Calculations on orthorhombic CoPd in Imma, #74 with PET-OMat-S (machine-learned potential) yield an average volume per atom of 13.3 Å^3/atom.

With PBEsol, we obtain for orthorhombic Na2GeO2 in P2_12_12_1, #19 (remark: without LO-TO splitting) a highest phonon wavenumber at q = 0 (without LO–TO splitting) of 672 cm^-1.

With PBEsol, we obtain for cubic Cs2RbInF6 in Fm-3m, #225 a lowest zone-center optical phonon frequency (negative if imaginary) of -63.47 cm^-1, a direction-averaged optical dielectric constant of 2.286, a polarization-averaged long-wavelength refractive index of 1.512 and a n_e − n_o of 0.000.

With r2SCAN, we obtain for tetragonal Th2Al in I4/mcm, #140 (remark: without LO-TO splitting) a highest phonon wavenumber at q = 0 (without LO–TO splitting) of 260 cm^-1.

With GW (G0W0 from PBE), we obtain for bulk Janus 3R-MoSSe a calculated smallest direct gap of 2.069 eV.

With PBEsol, we obtain for Bi2TaSbO8 in Cm (+1.5% biaxial strain in the (010) plane, other dimensions held) a mean distance to the closest neighbouring atom of 2.026 Å, a smallest first-neighbour distance of oxygen of 1.887 Å and a distance from O to its farthest first-shell neighbor of 2.380 Å.

Calculations on Ca4SbBiO in I4mm with LDA yield a ΔE_f of -1.75 eV/atom.

Calculations on CoNi3GeSi3 in Pm (-1% biaxial strain in the (001) plane) with PBEsol (remark: doubtful: the average over energy may be far from the value at the Fermi level itself, and can even change the other way) yield an electronic density of states near the Fermi level (within about 0.2 eV) of 0.281 states/eV per atom.

With HSE06, we obtain for tetragonal FeTe in P4/nmm, #129 a calculated energy band gap of 0.00 eV.

With PET-MAD-S 1.6+D3(BJ) (machine-learned potential), we obtain for hexagonal Y4As2Te3 in P-6m2, #187 an average volume per atom of 31.8 Å^3/atom.

With WC, we obtain for simple cubic Sb (at 1.5 GPa) a calculated energy band gap of 0.00 eV. Experimentally, Sb (amorphous) at ambient pressure has a band gap of 0.1 eV.

With PBEsol, we obtain for cubic In in Im-3m, #229 a D_calc of 7.422 g/cc, a mean distance to the closest neighbouring atom of 3.220 Å, a unit-cell parameter a of 3.718 Å and a ⟨d_NN⟩ (In site, 8-fold coordination) of 3.220 Å. Experimentally, In (A6, tetragonal, I4/mmm) has a density of 7.28 g/cm³ (x-ray).

Calculations on monoclinic CrSeO4 in C2/c, #15 (on the lattice of PdSeO4) with TPSS yield a max. atomic spin moment m_s of 3.518 μB.

With PBE+D3(BJ), we obtain for orthorhombic CuBiH4 in Cmmm, #65 (at 2 GPa) an average volume per atom of 10.6 Å^3/atom.

Calculations on orthorhombic LaSbN2I2 in Pmm2, #25 with LDA (remark: doubtful: the average over energy may be far from the value at the Fermi level itself, and can even change the other way) yield an electronic density of states near the Fermi level (within about 0.2 eV) of 0.319 states/eV per atom.

Calculations on monoclinic CsLuC2O6 in C2/c, #15 (-1% uniaxial strain along [100]) with PBE (remark: doubtful) yield a hole eff. mass (directional harmonic avg.) of 2.916 m₀.

Calculations on a sheet of CuBr (on the lattice of CuI) with HSE06 yield a calculated energy band gap of 3.19 eV.

With SCAN, we obtain for tetragonal CeRu2Si2 in I4/mmm, #139 (-3% uniaxial strain along [100]) a calculated energy band gap of 0.00 eV. As measured, unstrained CeRu2Si2 (I4/mmm) has a band gap of 0 eV (a metal, no gap).

Calculations on VSi2 in P6422 (on the lattice of NbSi2) with PBEsol yield a calculated energy band gap of 0.00 eV. When unstrained VSi2 (P6222) is measured, the band gap is 0 eV (a metal, no gap).

With PBEsol, we obtain for tetragonal MnPtGe in P4_2/mmc, #131 an electronic density of states near the Fermi level (within about 0.2 eV) of 0.484 states/eV per atom, a DOS spin polarization near E_F of -10.00 % and a max. atomic spin moment m_s of 3.728 μB.

With MACE-MPA-0 (machine-learned potential), we obtain for Au3Cu3Sn5Sb in P3m1 a Voigt–Reuss–Hill shear modulus of 17.32 GPa, a Hill-averaged Young's modulus of 47.94 GPa, an elastic constant C11 of 88.42 GPa, an elastic constant C12 of 65.46 GPa, an elastic constant C13 of 51.51 GPa and an elastic constant C33 of 106.3 GPa.

Calculations on CaCu2O2 in I41/amd (+1.5% shear strain between [110] and [001]) with PBE yield a strain energy of 0.029 meV atom⁻¹.

With PBEsol, we obtain for cubic ZnS (+1.5% uniaxial strain along [111], other dimensions held) (remark: without LO-TO splitting) a highest phonon wavenumber at q = 0 (without LO–TO splitting) of 274 cm^-1. In the lab, unstrained ZnS (F-43m) shows a highest zone-centre phonon of 278 cm⁻¹ (at 16 K, by Raman scattering).

With LDA, we obtain for awaruite (Ni3Fe) (at 7.5 GPa) a net magnetic moment μ of 1.15 μB per atom. Experimentally, Ni3Fe (Pm-3m) at ambient pressure has a saturation moment per atom of 1.183 μB (magnetic induction).